Computed values

formula & symmetry & theory & result & observed \\
\hline
Rb2TeO4 & I4/mmm & r²SCAN+rVV10 & ρ$_{calc}$ 5.43 g cm⁻³; ΔE vs. competing phases 7 meV per atom; cohesive energy per atom 3.79 eV atom⁻¹ & - \\
ReTiBa$_{2}$O$_{6}$ & P4/mmm, no. 123 & r²SCAN+U & largest atom-resolved magnetic moment 1.12 μ_B; energetic preference for ferromagnetism over the lowest-lying alternative ordering -371 meV per magnetic atom & - \\
tetragonal MgIn$_3$ & I4/mmm & DFT (PBE) & ρ$_{calc}$ 6.01 g cm⁻³; ΔE vs. competing phases 4 meV per atom; cohesive energy per atom 2.15 eV atom⁻¹; total DOS at the Fermi energy 0.41 per eV per atom & - \\
LaScSe3 & Cmcm & DFT (r2SCAN) & mean atomic volume 25.3 Å3/atom & - \\
trigonal SrMg$_2$Bi$_2$ & P-3m1 & DFT (r2SCAN) & net magnetic moment μ 0.00 μ_B/atom & - \\
monoclinic Rb$_3$CuSnO$_5$ & C2/m & a learned potential, which relaxed it where DFT didn't & MLIP-relaxed volume 18.86 Å3/atom; formation energy (MLIP relaxation, no DFT) -1.517 eV atom⁻¹; ΔE$_{hull}$ from MLFF-only structural relaxation 42 meV per atom & - \\
trigonal LiZnAlF$_6$ & P-31c & DFT (PBE) & ρ$_{calc}$ 3.74 g cm⁻³; ΔE vs. competing phases 12 meV per atom; cohesive energy per atom 4.44 eV atom⁻¹ & - \\
vacancy-ordered double perovskite Rb2PdBr6 & Fm-3m & r²SCAN+rVV10 & ρ$_{calc}$ 4.59 g cm⁻³; ΔE vs. competing phases -82 meV per atom; cohesive energy per atom 2.82 eV atom⁻¹ & - \\
tetragonal K$_3$U$_4$O$_{13}$ & I4/mmm & the learned potential PET-OMATPES, at its own relaxed structure and not DFT's & V$_0$ (MLIP-relaxed structure) 15.01 Å3/atom; MLFF-predicted E$_{form}$ after MLFF relaxation -3.072 eV atom⁻¹; MLIP energy above competing phases (MLIP-relaxed structures) 111 meV per atom & - \\
tetragonal Ca$_2$Au$_2$Pb & P4/mbm & DFT (r2SCAN) & ρ$_{calc}$ 9.09 g cm⁻³; ΔE vs. competing phases -30 meV per atom; cohesive energy per atom 3.53 eV atom⁻¹; total DOS at the Fermi energy 0.37 per eV per atom & - \\
Pr2Lu3Au4 & P63/mcm & DFT (r2SCAN) & mean atomic volume 25.7 Å3/atom & - \\
trigonal Sr$_2$TeBr$_2$ & P-3m1 & r²SCAN+rVV10 & mean atomic volume 34.9 Å3/atom & - \\
hexagonal CePtIn & P-62m & DFT (PBE) & mean atomic volume 23.0 Å3/atom & - \\
hexagonal LaNi$_3$Rh$_2$ & P6/mmm & DFT (r2SCAN) & largest atom-resolved magnetic moment 0.71 μ_B; net magnetization 0.37 T; unsigned degree of spin polarisation at E$_F$ 40 %; energetic preference for ferromagnetism over the lowest-lying alternative ordering 21 meV per magnetic atom & - \\
hexagonal LiYSi & P-62m & DFT (PBE) & net magnetic moment μ 0.00 μ_B/atom & - \\
tetragonal RbCrO$_2$ & I-42d & r²SCAN+U & mean atomic volume 16.4 Å3/atom & - \\
monoclinic AlTi$_3$N$_5$ & Cm & hybrid DFT (HSE06) & computed E$_g$ 2.02 eV & - \\
tetragonal UGeSe & P4/nmm & DFT (r2SCAN) & largest atom-resolved magnetic moment 2.27 μ_B; net magnetization 0.00 T; unsigned degree of spin polarisation at E$_F$ 0.0 %; energetic preference for ferromagnetism over the lowest-lying alternative ordering -7 meV per magnetic atom & UGeSe (UGeTe type, I4/mmm): ordered moment 0.3 μB (for U) \\
tetragonal NaInTe$_2$ & I4/mcm & r²SCAN+rVV10 & mean atomic volume 30.9 Å3/atom & volume 31.53 Å³/atom (diffraction) \\
tetragonal Cd$_4$OF$_6$ & P4$_2$/nmc & DFT (r2SCAN) & ΔE$_f$ -2.27 eV atom⁻¹ & - \\
orthorhombic RbBOF$_2$ & Pnma & DFT (r2SCAN) & mean atomic volume 14.7 Å3/atom & - \\
tetragonal TaNF & I4/m & DFT (r2SCAN) & net magnetic moment μ 0.00 μ_B/atom & - \\
FePCl8 & F-43m & DFT (PBE) & computed E$_g$ 1.21 eV & - \\
orthorhombic Li$_4$RaBaTe$_4$ & Cmmm & HSEsol & computed E$_g$ 1.98 eV & - \\
CoZn & Pm-3m & DFT (r2SCAN) & largest atom-resolved magnetic moment 1.56 μ_B; net magnetization 0.00 T; unsigned degree of spin polarisation at E$_F$ 0.0 %; energetic preference for ferromagnetism over the lowest-lying alternative ordering -88.3 meV per magnetic atom & - \\
trigonal NaFeF$_4$ & P-3 & DFT (r2SCAN) & net magnetic moment μ 0.00 μ_B/atom & - \\
orthorhombic Cu(OH)F & P2$_1$2$_1$2$_1$ & r²SCAN+rVV10 & ρ$_{calc}$ 4.86 g cm⁻³; ΔE vs. competing phases -17 meV per atom; cohesive energy per atom 3.89 eV atom⁻¹ & - \\
tetragonal Pu$_3$Ru$_2$Tl & P4/mmm & DFT (PBE) & mean atomic volume 22.0 Å3/atom & - \\
V2AlB6 & Cmmm & DFT (PBE) & ρ$_{calc}$ 4.45 g cm⁻³; cohesive energy per atom 6.23 eV atom⁻¹; total DOS at the Fermi energy 0.36 per eV per atom & - \\
orthorhombic KCaSb & Pnma & r²SCANh & ΔE$_f$ -1.02 eV atom⁻¹ & - \\
CsHfO2F & Pmma, no. 51 & DD-r²SCANH with spin-orbit coupling & DD-r²SCANH direct–fundamental gap difference E$_g$,dir − E$_g$ 0.07 eV & - \\
tetragonal Na$_4$Mn$_2$P$_2$O & I4mm & DFT (r2SCAN) & largest atom-resolved magnetic moment 3.77 μ_B; net magnetization 0.00 T; energetic preference for ferromagnetism over the lowest-lying alternative ordering -541 meV per magnetic atom & - \\